Computed values

r2SCAN predicts that Ba1 Cs2 O7 P2 [R-3m, #166] (NSP calculation) has a formation energy of -2.68 eV/atom.

r2SCAN predicts that ordered Cd₀.₂Zn₀.₈Te [P3m1, #156] has a density of 5.63 g/cm³, an energy above competing phases of 19 meV/atom and a cohesive energy of 2.38 eV/atom.

r2SCAN gives Co1 Hf1 In1 [Cmcm, #63] a largest atomic moment of 0.91 μB, a magnetisation of 0.00 T, a size of the spin polarisation at Fermi level of 0.00 % and a lead of parallel spins over the best other order of -26 meV per magnetic atom.

G0W0@r2SCAN (with r2SCAN's spin-orbit coupling added) predicts that ordered GeTe₀.₅Se₀.₅ [R-3m, #166] has a calculated least direct gap by G0W0 with spin-orbit coupling of 0.44 eV and a calculated excess of the least direct gap over the band gap by G0W0 with spin-orbit coupling of 0.02 eV.

the study of doping limits (r2SCAN+rVV10, against HSE06's band edges) gives CaYSbSe4 [P2/m] a n-type doping limit below the conduction-band bottom of 0.81 eV, a p-type doping limit above the valence-band top of 0.20 eV and a higher doping limit of 0.81 eV.

r2SCAN+rVV10 gives the (111) α-Sr₂P₂O₇ surface a surface energy of 0.84 J/m2.

a hybrid's calculation of manganese's light (HSE06 ΔSCF on r2SCAN+U's structure, scaled to measurement) predicts that Al2 Ca3 F2 O13 Si3 Ti1 [Cc, #9] (ion: Mn2+) has an energy of Mn²⁺'s emission of 1.94 eV.

r2SCAN predicts that the (001) Ca3 Ga2 Si2 surface [Immm, #71] has a surface energy of 0.55 J/m2.

r2SCAN+rVV10 predicts that Co2VSe3 [P21/m] has a formation energy of -0.50 eV/atom.

r2SCAN gives Na2 O7 S2 [P-1, #2] a shear modulus of 18 GPa and a Young's modulus of 45 GPa.

Experiment gives P4 Ru1 Si4 (P1) an optical gap of 1.9 eV (at an unstated temperature, by diffuse reflectance). HSE06 gives P4 Ru1 Si4 [P1, #1] a calculated least direct gap of 2.43 eV and a calculated band gap with spin-orbit coupling of 2.21 eV.

r2SCAN predicts that tetragonal Y₂Ge₂O₇ has a calculated least direct gap of 4.69 eV.